Simulation summary

1. As1 I1 Rh1 in No. 156: PBE+D3(BJ) density of states within about 0.2 eV of the Fermi level 0.493 states/eV per atom, mean Fermi velocity 4.970 10⁵ m/s, shear modulus (Hill average) 20.67 GPa, Young's modulus (Hill average) 55.42 GPa, elastic constant C11 115.0 GPa, elastic constant C12 48.50 GPa
2. bcc Fe in Im-3m, (001) surface, 9.9 Å film: LDA density of states within about 0.2 eV of the Fermi level 1.207 states/eV per atom, spin polarisation near the Fermi level -17.35 %, largest spin moment on one atom 3.050 μB
3. Co2NiSi6 in P-3m1, (10-10) surface, 6.6 Å film: r2SCAN density of states within about 0.2 eV of the Fermi level 0.473 states/eV per atom
4. beta-MoB in No. 63: LDA density of states within about 0.2 eV of the Fermi level 0.438 states/eV per atom, mean Fermi velocity 5.951 10⁵ m/s
5. Ti2CuAl intermetallic in No. 47, (110) surface, 6.9 Å thin film: PBEsol density of states within about 0.2 eV of the Fermi level 1.131 states/eV per atom
6. θ-Al2Cu, (101) surface, 3.8 Å thin film: vdW-DF-cx density of states within about 0.2 eV of the Fermi level 0.510 states/eV per atom
7. L11 NiCu, (11-20) surface, 6.2 Å thin film: PBEsol density of states within about 0.2 eV of the Fermi level 1.108 states/eV per atom, spin polarisation near the Fermi level -45.70 %, largest spin moment on one atom 0.465 μB
8. 4H-Ag in No. 194, (0001) surface, 16.7 Å thin film: PBE density of states within about 0.2 eV of the Fermi level 0.293 states/eV per atom
9. orthorhombic CuSe2, (100) surface, 7.5 Å thin film: PBE+D3(BJ) density of states within about 0.2 eV of the Fermi level 0.601 states/eV per atom
10. AlCu3 intermetallic, thin (111)-oriented layer, approximately 8 Å thick, with Fe on the outermost Al sites: PBE (remark: doubtful) density of states within about 0.2 eV of the Fermi level 0.804 states/eV per atom
11. SrAl2Si2 in P-3m1: r2SCAN density of states within about 0.2 eV of the Fermi level 0.090 states/eV per atom
12. Fe2AlB2 MAB phase: PBEsol density of states within about 0.2 eV of the Fermi level 0.477 states/eV per atom, spin polarisation near the Fermi level -12.04 %, largest spin moment on one atom 1.249 μB [expt.: ordered moment = 1.3 μB (for Fe, 8 K, neutron powder diffraction)]
13. W6Mo intermetallic in No. 12: r2SCAN density of states within about 0.2 eV of the Fermi level 0.419 states/eV per atom
14. delta′-NbN in P63/mmc, (10-10) surface, 12.8 Å film: PBEsol density of states within about 0.2 eV of the Fermi level 0.448 states/eV per atom
15. AuIn4 in C2/m, (100) surface, 9.1 Å film: rSCAN density of states within about 0.2 eV of the Fermi level 0.294 states/eV per atom
16. Ni, thin (0001)-oriented layer, slab thickness of about 8 Å: LDA density of states within about 0.2 eV of the Fermi level 1.937 states/eV per atom, spin polarisation near the Fermi level -81.71 %, largest spin moment on one atom 0.684 μB